Within DFT (PBE), cubic CsMnF3 (Pm-3m, no. 221) (remark: not the ground state) is found to have a highest spin moment of any atom of 4.950 μ_B. As measured, CsMnF3 (Pm-3m) has an ordered moment of 4.77 μB (for Mn, 10 K, neutron powder diffraction).